| Crystal | Symmetry | System | Functional | Remark | Result | lab value |
|---|---|---|---|---|---|---|
| CdGa4Sb4S | R3m | - | hybrid DFT (HSE06) | - | calculated smallest valence-to-conduction band separation at the same k-point 0.70 eV; calculated fundamental gap including spin–orbit effects 0.47 eV | - |
| Pb2InZnBa(112) | I4mm | - | RPBE | relaxed again to a volume 8% larger than its try's | H adsorption energy (RPBE) 0.19 eV; RPBE adsorption energy of OH -0.54 eV; energy of adsorption of H minus that of OH using the Hammer–Hansen–Nørskov revised PBE (RPBE) functional 0.73 eV | - |
| Nb3K4O10 | I4/mmm | - | DFT (r2SCAN) | the magnetic order is undecided | net magnetization 0.06 μB/atom | - |
| PrPd2Cu3 | Imm2 | (110) surface | DFT (r2SCAN) | - | surface formation energy 1.43 J m⁻² | - |
| GeC6P2H18Cl4 | P21/c | - | DD-r2SCANH with spin-orbit coupling | - | calculated bandgap 5.88 eV | - |
| Mg3ZnTe4 | I-42m | - | hybrid DFT (HSE06) | - | calculated smallest valence-to-conduction band separation at the same k-point 3.00 eV | - |
| YZrRu2 | P4/mmm | (113) surface | DFT (r2SCAN) | - | vacuum work function 3.38 eV | - |
| Ca4RuO6 | R-3c | (11-20) surface | DFT (r2SCAN) | on (11−20), C next to Ca, H to Ca and O | CH4 dissociation barrier relative to the adsorbed molecule at the r2SCAN level 1.00 eV; r2SCAN E_act for surface dissociation of CH4 (gas-phase initial state) 0.798 eV; r2SCAN TS energy for CH4 dissociation relative to the gas-phase molecule and clean surface 0.80 eV | - |
| Nb2O3(100) | C2/c | - | DFT (r2SCAN) | - | surface formation energy 1.35 J m⁻² | - |
| Ti4NiBi2 | I4/mcm | (001) surface, slab: large | RPBE | - | O adsorption energy (RPBE) -2.058 eV | - |
| MgAg2GeTe4 | I-42m | - | r2SCAN+rVV10 | - | mass per unit volume 5.43 g cm⁻³; E_hull (compound itself excluded from the hull) 37 meV per atom; cohesion energy 3.06 eV per atom | - |
| ordered Cd0.75Zn0.25Te | P-43m | - | derived from HSE06, and from the study of doping limits (r2SCAN+rVV10, against HSE06's band edges) | - | energy difference between the n-type and p-type doping limits 2.15 eV | - |
| NbGaO4 | C2/m | - | DFT (r2SCAN) | - | mass per unit volume 5.04 g cm⁻³; E_hull (compound itself excluded from the hull) -11 meV per atom; cohesion energy 6.00 eV per atom | - |
| Tl2Hf5C3 | R-3m | - | DFT (r2SCAN) | - | compression modulus 150 GPa | - |
| SrAs2S4 | P1 | - | hybrid DFT (HSE06) | - | calculated smallest valence-to-conduction band separation at the same k-point 2.23 eV; calculated fundamental gap including spin–orbit effects 2.12 eV | - |
| Ni2SbTe | P-6m2 | - | DFT (r2SCAN) | - | shear modulus μ 48 GPa; E-modulus 126 GPa | - |
| La2TiO5 | Pnma | - | DFT (r2SCAN) | - | mass per unit volume 5.44 g cm⁻³; E_hull (compound itself excluded from the hull) -24 meV per atom; cohesion energy 7.02 eV per atom | density 5500 kg/m³, or 5.5 g/cm³ |
| AlNiNd | P-62m | - | DFT (r2SCAN) | - | compression modulus 88 GPa | - |
| IrTiGe | Ima2 | - | DFT (PBEsol) | - | net magnetization 0.00 μB/atom | - |
| Sn4Rh8Sm3 | Fm-3m | - | DFT (r2SCAN) | 4f moments left out | net magnetization 0.00 μB/atom | - |
| ordered LiGaTe0.5S1.5(110) | C2 | - | r2SCAN+rVV10 | - | surface formation energy 0.58 J m⁻² | - |
| ordered Sr0.8Ca0.2O | I4/m | - | DFT (r2SCAN) | - | mass per unit volume 4.74 g cm⁻³; E_hull (compound itself excluded from the hull) 20 meV per atom; cohesion energy 5.34 eV per atom | - |
| Zr3ScN(211) | Pm-3m | - | DFT (r2SCAN) | - | surface formation energy 1.83 J m⁻² | - |
| Ba3SiO5 | I4/mcm | - | r2SCAN, averaged at 300 K, over all directions | - | mean hole effective mass mh* 1.37 m_e | - |
| Ga8Be15MgCu8Te32 | P-4 | - | HSEsol | - | average volume per atom 24.6 Å^3/atom | - |
| Bi2Se3O10 | C2/c | - | hybrid DFT (HSE06) | - | calculated smallest valence-to-conduction band separation at the same k-point 5.20 eV; calculated fundamental gap including spin–orbit effects 4.51 eV; mass per unit volume 5.78 g cm⁻³; E_hull (compound itself excluded from the hull) -22 meV per atom | - |
| GdTeI | Pmmn | - | hybrid DFT (HSE06) | - | calculated bandgap 2.27 eV | - |
| Ni7CoGe8 | P-1 | - | DFT (r2SCAN) | - | mass per unit volume 8.25 g cm⁻³; E_hull (compound itself excluded from the hull) -2 meV per atom; cohesion energy 4.52 eV per atom; Fermi-level density of states 0.28 per eV per atom | - |
| MgSiO3 | Pbcn | - | DFT (r2SCAN) | - | r2SCAN-calculated ε_inf 2.68 | MgSiO3 (Pbca): electronic permittivity 2.76 (along a, 60 K, polarised infrared reflectance) |
| Ag2HgI2 | R-3m | - | hybrid DFT (HSE06) | - | calculated bandgap 1.82 eV | - |
| AlNi6Mn | P4/mmm | - | DFT (r2SCAN) | - | mean specific surface energy of the Wulff polyhedron 2.27 J m⁻²; particle flatness (Wulff model) 1; equilibrium morphology sphericity 0.94; E_form (5 nm NP) -0.103 eV per atom | - |
| V5Se4 | I4/m | without spin polarization | DFT (r2SCAN) | - | average volume per atom 15.9 Å^3/atom | - |